DFT (r2SCAN) predicts that the (110) facet of Li1 Pt1 Sc2 in No. 225 (9.2 Å thin film) has a surface energy of 1.37 J/m2.
rev-vdW-DF2 gives a sheet of r-BN in R3m (1 layer) a cleavage energy of 0.35 J/m2.
HSE06@PBE gives Cd1 Mg2 Te4 Zn1 in No. 1 a theoretical widest gap near the Fermi level of 2.148 eV and a theoretical gap between filled and empty levels of 2.148 eV.
PW91 predicts that In2PSb in R3m has a lowest optical phonon at the zone centre (negative if imaginary) of 41.46 cm⁻¹.
HSE06@PBE gives the (110) surface of NaC in I41/acd (12.0 Å film) an ionization energy of 5.86 eV.
DFT (LDA) predicts that the (100) surface of CaAg2P2 in I4/mmm (8.4 Å film) (remark: doubtful) has a density of states within about 0.2 eV of the Fermi level of 0.273 states/eV per atom.
PBE0@PBE gives Al1 As1 In2 P2 in No. 156 a theoretical smallest direct gap of 2.171 eV.
DFT (PBE) gives a neutral niobium antisite on the tantalum site in C3 Nb2 Ta1 in No. 164 (24-atom supercell, referenced to the pure elements) a formation energy of 0.05 eV.
hybrid DFT (HSE06) gives the (11-20) facet of Bi1 Na1 S2 in No. 166 (4.0 Å thin film) a theoretical smallest direct gap of 3.360 eV. Experiment gives Bi1 Na1 S2 (alloy, Fm-3m) a band gap of 1.4 eV (nanostructure, optical absorption).
DFT (LDA) predicts that a neutral lanthanum vacancy defect in B4 C2 La1 in No. 123 (28-atom supercell, referenced to the pure elements) has a formation energy of 1.82 eV.
DFT (PBEsol) gives a (001) surface slab of Ni1 Si1 (thickness ~8 Å, Ti replacing the outermost Ni atoms) a mean distance to the nearest neighbour of 2.281 Å, a height between the outermost atoms of 7.249 Å and a distance from a replaced site to the nearest atom of the rest of the film of 2.515 Å.
optB88-vdW predicts that Mo3 S4 Se4 Ta1 in No. 156 has a density of states within about 0.4 eV of the Fermi level of 0.205 states/eV per atom.